Calculated properties

[DFT (PBEsol)] RbNaPo (space group P4/nmm) (remark: doubtful): hole mass (harmonic mean over directions) = 0.832 m_e
[MS-B86bl] SrMoPO2 (space group P4/mmm), at 12 GPa: density of states within about 0.2 eV of the Fermi level = 0.292 states/eV per atom
[BEEF-vdW] Pt3PdS8 (space group No. 166): mean electron effective mass = 0.44 m_e
[DFT (PBEsol)] MnFeGa (space group No. 62): density of states within about 0.4 eV of the Fermi level = 0.683 states/eV per atom, spin polarisation near the Fermi level = -0.42 %, shear modulus (Hill average) = 74.36 GPa, Young's modulus (Hill average) = 192.1 GPa, largest spin moment on one atom = 2.838 μB, Poisson's ratio (Hill average) = 0.292
[r2SCAN meta-GGA] Ba2CuP2 (space group No. 36): density = 4.507 g/cm³, mean distance to the nearest neighbour = 2.668 Å, lattice constant a = 4.156 Å, lattice constant b = 17.94 Å, lattice constant c = 7.911 Å, mean distance from the Cu site to its 4 nearest neighbours = 2.581 Å
[SOGGA] In3BN4 (space group R-3m), at 6 GPa: volume = 10 Å³/atom
[PBEsol0] α-GeSe (space group No. 62): theoretical band gap = 2.1 eV; vs expt.: band gap 1.1 eV (orthorhombic, indirect)
[PET-OMAD-S (machine-learned potential)] ramsdellite TiO2 (space group No. 62): volume = 11 Å³/atom; vs expt.: volume 11.43 Å³/atom (diffraction)
[HSE06 hybrid DFT] Ba2Ga3Al4Ge (space group No. 115), +1.5% biaxial strain in the (001) plane: volume = 23 Å³/atom
[MACE-MPA-0 (machine-learned potential)] Ni2Au3CuSn6 (space group No. 163): bulk modulus = 82 GPa
[r2SCAN-L] C2H2N2O (space group No. 62) (remark: doubtful): mean electron effective mass = 4.94 m_e
[r2SCAN meta-GGA] LiVOsSn (space group No. 216): bulk modulus = 172 GPa
[r2SCAN meta-GGA] In2GaAs3 (space group No. 12), +1% biaxial strain in the (001) plane: density of states within about 0.4 eV of the Fermi level = 0.313 states/eV per atom, energy relative to the unstrained cell = 1.932 meV/atom, mean in-plane stress, positive in tension = 1.455 GPa
[r2SCAN meta-GGA] CdHg3Zn3Te7 (space group No. 160), -2.4% biaxial strain in the (0001) plane: energy relative to the unstrained cell = 9.872 meV/atom, mean in-plane stress, positive in tension = -2.023 GPa
[DFT (PBEsol)] Zr3Pt2Si4 (space group C2/m), +1.5% biaxial strain in the (010) plane: density of states within about 0.2 eV of the Fermi level = 0.300 states/eV per atom, energy relative to the unstrained cell = 5.351 meV/atom, mean in-plane stress, positive in tension = 3.318 GPa
[DFT (PBEsol)] Sn3Pb3C4Ge2 (space group No. 25), -1% uniaxial strain along [100]: density of states within about 0.4 eV of the Fermi level = 0.189 states/eV per atom, energy relative to the unstrained cell = 0.888 meV/atom, uniaxial stress, positive in tension = -1.172 GPa
[PET-MAD-S 1.6 (machine-learned potential)] AgCu2SbS4 (space group No. 121): elastic constant C44 = 29.61 GPa, Poisson's ratio (Hill average) = 0.355, longitudinal speed of sound in a polycrystal = 4.499 km/s, transverse speed of sound in a polycrystal = 2.135 km/s, elastic Debye temperature = 259.8 K
[DFT-LDA] HfCo2Sn (space group No. 225), on the lattice of TiCo2Sn: net magnetic moment = 0.2 μB/atom; vs expt.: unstrained HfCo2Sn (Fm-3m): saturation moment per atom 0.3875 μB
[HSE06 hybrid DFT] MgPt5P (space group No. 123): density of states within about 0.2 eV of the Fermi level = 0.286 states/eV per atom
[MACE-MPA-0 (machine-learned potential)] Cu2MnGa (space group No. 225): lowest optical phonon at the zone centre (negative if imaginary) = 125.4 cm⁻¹
[MACE-MPA-0 (machine-learned potential)] Ti2NbAl (space group P4/mmm): bulk modulus = 122 GPa
[r2SCAN+D3(BJ)] 1T-NbSe2, +2.4% uniaxial strain along [1-100]: density of states within about 0.2 eV of the Fermi level = 0.624 states/eV per atom, mean Fermi velocity = 4.394 10⁵ m/s, energy relative to the unstrained cell = 4.661 meV/atom, uniaxial stress, positive in tension = 2.823 GPa
[HSE06 hybrid DFT] SiTe2 (space group No. 140): volume = 26 Å³/atom
[LDA+U] Cu2NiMoO6 (space group No. 146): density of states within about 0.2 eV of the Fermi level = 0.232 states/eV per atom, spin polarisation near the Fermi level = -98.24 %, largest spin moment on one atom = 1.750 μB